DFT (PBE) run on rhombohedral Sb in R-3m finished: volume = 31.8 Å³/atom; vs experimental value: volume 29.99 Å³/atom (78 K, diffraction)